Calculated properties

crystal & symmetry & system & functional & remark & result & measured \\
\hline
PtSiZr & Pnma & under biaxial strain of -1.5% in the (001) plane & PBE0+D3(BJ)-ATM & - & calculated E$_{gap}$ 0.00 eV & - \\
ZrSnS2Se2 & C2 & -1.5% uniaxial strain along [010] & PBE0@PBE & - & calculated minimum vertical band gap 2.804 eV & - \\
CaCdGeP$_{2}$ & P6$_{3}$mc & [11$\bar{2}$0] axis strained uniaxially by -2% & DFT-r2SCAN & - & calculated E$_{gap}$ 0.00 eV & - \\
Ge$_{6}$Si$_{5}$Sn & Pm & [100] axis strained uniaxially by -1.6% & GFN1-xTB (tight binding) & - & volume per atom 23.6 A^3/atom & - \\
CaPbS$_{6}$Ti$_{2}$ & P4/mmm & in the SrPbTi$_{2}$S$_{6}$ lattice & rSCAN & - & density of states N(E) averaged over approximately E$_{F}$ ± 0.2 eV 0.227 states/eV per atom & - \\
t-zirconia & - & - & optB88-vdW & doubtful & hole effective mass (harmonic mean over directions) 1.526 m0 & - \\
Sn3Ge4Si3 & Cm & -1% biaxial strain in the (001) plane & DFT-r2SCAN & - & density of states N(E) averaged over approximately E$_{F}$ ± 0.2 eV 0.039 states/eV per atom; strain energy per atom 2.296 meV atom⁻¹; average in-plane normal stress (+ tensile, − compressive) -1.370 GPa & - \\
Al$_{2}$C$_{3}$Nb$_{5}$ & R$\bar{3}$m & - & DFT-PBE & - & volume per atom 14.1 A^3/atom & - \\
CrHO$_{2}$ & Pnma & - & DFT-r2SCAN & - & maximum local spin moment 2.913 μ_B & - \\
As$_{2}$CaMg$_{2}$ & P$\bar{3}$m1 & - & DFT-PBEsol & - & elastic tensor component C$_{33}$ 88.18 GPa; elastic tensor component C$_{44}$ 42.14 GPa; ν$_{H}$ 0.212; v$_{L}$ (polycrystal) 5.492 km/s; transverse elastic wave velocity in the polycrystal 3.319 km/s; θ$_{D}$ from elastic constants 384.4 K & - \\
fluorite-type PtAl2 & Fm-3m & - & DFT-PBE & - & elastic tensor component C$_{44}$ 43.53 GPa; ν$_{H}$ 0.366; v$_{L}$ (polycrystal) 4.791 km/s; transverse elastic wave velocity in the polycrystal 2.205 km/s; θ$_{D}$ from elastic constants 284.6 K & - \\
3R-MoSe2 & R3m & - & HSE06@PBE & - & calculated E$_{gap}$ 1.31 eV & MoSe2 (3-layer polytype, R3m): optical gap = 1.51 eV (nanostructure, 2 layers, photoluminescence) \\
Bi$_{4}$CdSnTe$_{8}$ & - & 2D sheet & DFT-r2SCAN & - & average electron effective mass 0.12 m0 & - \\
Bi$_{2}$EuMg$_{2}$ & P$\bar{3}$m1 & - & DFT-PBEsol & - & density of states N(E) averaged over approximately E$_{F}$ ± 0.2 eV 0.853 states/eV per atom; spin polarization near the Fermi level 98.27 %; maximum local spin moment 6.635 μ_B & - \\
Ta3N5 & Cmcm & -1.6% biaxial strain in the (001) plane & DFT-PBE & - & volume per atom 12.8 A^3/atom & unstrained Ta3N5 (Cmcm): volume = 12.73 Å³/atom (diffraction) \\
palladium & Fm$\bar{3}$m & - & DFT-PBE & - & bulk modulus B$_{0}$ 167 GPa & bulk modulus = 195 GPa (fcc, 0 K) \\